Calculated properties

crystal & symmetry & system & measured & theory & remark & result \\
\hline
beta-Ag2Te & P21/c & +3% biaxial strain in the (001) plane & - & DFT-PBE & doubtful & DOS within ~0.4 eV of EF 0.070 states/eV per atom \\
rhombohedral MgZn3O4 (magnesium zinc oxide) & R3m, no. 160 & +3% uniaxial strain along [1-100], other dimensions held & - & DFT-PBEsol & - & hole effective mass mh* harmonically averaged over directions 0.530 m0; total energy per atom referenced to zero strain 6.686 meV per atom; uniaxial stress σ (positive in tension) 6.265 GPa \\
SnGe & F-43m & at 4.5 GPa & - & PET-OMat-S (machine-learned potential) & - & average volume per atom 27.7 Å³ per atom \\
orthorhombic NbTiV2Si4 (niobium titanium vanadium silicide) & Pmmm, no. 47 & - & - & DFT-PBE & - & DOS within ~0.2 eV of EF 0.666 states/eV per atom \\
tetragonal Cr3ZnFe8O16 (chromium zinc iron oxide) & P-4m2, no. 115 & - & - & PBE+U & - & average volume per atom 11.3 Å³ per atom \\
rhombohedral Al5As3Sb2 & R3m, no. 160 & - & - & DFT-PBEsol & - & average volume per atom 25.8 Å³ per atom \\
tetragonal intermetallic GdPtBi & P42/mmc, no. 131 & - & - & SevenNet-0 (machine-learned potential) & - & Hill-averaged shear modulus GH 20.85 GPa; polycrystalline Young's modulus (Hill) 58.12 GPa; second-order elastic constant C11 108.9 GPa; second-order elastic constant C12 88.84 GPa; second-order elastic constant C13 72.02 GPa; second-order elastic constant C33 139.0 GPa \\
tetragonal Sr2HfSnO6 (strontium hafnium tin oxide) & I4/m, no. 87 & -2% uniaxial strain along [110] & - & PBE0@PBE & - & theoretical Eg 6.43 eV \\
tetragonal HfZrTa2O8 (hafnium zirconium tantalum oxide) & P-4m2, no. 115 & - & - & DFT-PBE & doubtful & DOS within ~0.4 eV of EF 0.551 states/eV per atom \\
orthorhombic Al4PAs3 & Pmm2, no. 25 & - & - & DFT-PBE & - & me* 0.31 m0 \\
zirconium(IV) sulfide & - & atomically thin sheet & - & HSEsol & - & CBM depth below vacuum 5.10 eV \\
ZrMoS4 (zirconium molybdenum sulfide) & - & atomically thin sheet, +2% biaxial strain in its plane & - & DFT-PBEsol & - & work function 6.19 eV \\
La2RuAlO6 & P4/mmm & at 3 GPa & - & DFT-PBEsol & - & DOS within ~0.2 eV of EF 0.341 states/eV per atom; degree of spin polarisation around EF -7.55 %; highest spin magnetic moment among all atomic sites 0.161 Bohr magnetons \\
monoclinic hafnia & P21/c, no. 14 & +3.6% shear strain between [001] and [010] & - & PET-OMAD-S (machine-learned potential) & - & total energy per atom referenced to zero strain 4.601 meV per atom; shear stress τ 3.594 GPa \\
hexagonal zinc sulphide & - & +1% biaxial strain in the (10-10) plane & unstrained ZnS (wurtzite 2H, P63mc): density = 4.09 g/cm³ (X-ray density); unstrained ZnS (wurtzite, P63mc): a = 3.814, c = 6.258 Å (metastable phase, stable above 1020 C) & DFT-PBE & - & unit-cell parameter c 6.371 angstrom; ρ_calc 3.956 g/cm^3; average nearest-neighbor distance ⟨dNN⟩ 2.361 angstrom; shortest bond length from Zn to its first coordination sphere 2.361 angstrom; largest Zn–ligand distance in the first coordination shell 2.377 angstrom; strain along the (10-10) plane normal -0.765 % \\
Pb3Ti2SnO9 & P4/mmm & - & - & PBEsol+U & - & theoretical minimum vertical band gap 2.067 eV \\
orthorhombic AlB5P6 & Amm2, no. 38 & - & - & r²SCAN+rVV10 & - & DOS within ~0.4 eV of EF 0.051 states/eV per atom \\
tetragonal intermetallic MnFePd3Ni3 & P-4m2, no. 115 & - & - & DFT-r2SCAN & - & DOS within ~0.2 eV of EF 0.470 states/eV per atom; degree of spin polarisation around EF -45.26 %; highest spin magnetic moment among all atomic sites 3.959 Bohr magnetons \\
In2GaAl2Sb5 & Cm & -3% biaxial strain in the (001) plane & - & DFT-PBEsol & - & average volume per atom 29.9 Å³ per atom \\
PbLa2ZrO6 & P21/c & - & - & SevenNet-0+D3(BJ) (machine-learned potential) & without LO-TO splitting & top zone-centre optical mode 665 cm^-1 \\
monoclinic Sc2InAl2N5 (scandium indium aluminum nitride) & C2/m, no. 12 & +1% biaxial strain in the (010) plane, other dimensions held & - & DFT-PBEsol & - & hole effective mass mh* harmonically averaged over directions 0.588 m0; total energy per atom referenced to zero strain 3.026 meV per atom; mean in-plane stress σ∥ (positive = tensile) 4.905 GPa \\
Ga4PN2Sb & I-42m & - & - & PET-OMAD-S (machine-learned potential) & - & frequency of the lowest Γ-point optical mode (negative values denote imaginary frequencies) 94.79 cm^-1 \\
hcp magnesium metal & - & +2% biaxial strain in the (0001) plane, other dimensions held & - & PET-OMAD-S (machine-learned potential) & - & frequency of the lowest Γ-point optical mode (negative values denote imaginary frequencies) 125.1 cm^-1 \\
cristobalite-type germania & P41212, no. 92 & -1.2% biaxial strain in the (001) plane & unstrained GeO2 (rutile-type, P42/mnm): highest zone-centre phonon = 873 cm⁻¹ (300 K, micro-Raman spectroscopy) & DFT (LDA) & without LO-TO splitting & top zone-centre optical mode 916 cm^-1 \\
B6N5P & Cm & - & - & HSE06@PBE & - & theoretical Eg 2.32 eV \\
trigonal GaAl2PAs2 & P3m1, no. 156 & - & - & PW91 & - & theoretical minimum vertical band gap 1.211 eV \\
trigonal selenium & - & -0.75% uniaxial strain along [11-20] & unstrained Se (grey, hexagonal (A8), P3121): a = 4.364, c = 4.959 Å (293 K); unstrained Se (hexagonal-rhombohedral (grey, metallic), P3121): density = 4.82 g/cm³ & r²SCAN+D3(BJ) & - & unit-cell parameter c 5.026 angstrom; ρ_calc 4.871 g/cm^3; average nearest-neighbor distance ⟨dNN⟩ 2.384 angstrom; shortest bond length from Se to its first coordination sphere 2.384 angstrom; largest Se–ligand distance in the first coordination shell 2.384 angstrom; average transverse strain 0.214 % \\
hexagonal SiSb2O7 & P63/m, no. 176 & - & - & PBEsol+D3 & - & me* 0.43 m0 \\
B2 TiOs & Pm-3m & - & - & PET-OMat-S (machine-learned potential) & - & speed of sound (longitudinal, polycrystalline) 5.611 km s⁻¹; transverse elastic wave velocity in the polycrystal 3.156 km s⁻¹; Debye temperature from elastic constants 425.4 K \\
orthorhombic PdSi4 (palladium silicide) & Ccce, no. 68 & - & - & DFT-PBEsol & - & ΔHf -0.10 eV atom⁻¹ \\
orthorhombic Ta2S5 (tantalum sulfide) & Cmmm, no. 65 & - & - & MACE-MPA-0 (machine-learned potential) & - & ΔHf -0.63 eV atom⁻¹ \\
rhombohedral thallium arsenic selenide & R3m, no. 160 & - & volume = 28.50 Å³/atom (diffraction) & MACE-MPA-0 (machine-learned potential) & - & average volume per atom 31.7 Å³ per atom \\